Calculations on GaRe5 [Cmmm, #65] with MS-PBEl yield a density of states within about 0.2 eV of the Fermi level of 0.952 states/eV per atom.

With mBEEF, we obtain for beta-cristobalite SiO2 [I-42d, #122] (+3% [100] uniaxial strain) a calculated smallest direct gap of 6.160 eV. Measurements on unstrained SiO2 (P42/mnm) find an optical gap of 8.75 eV (single crystal, 290 K, optical absorption threshold).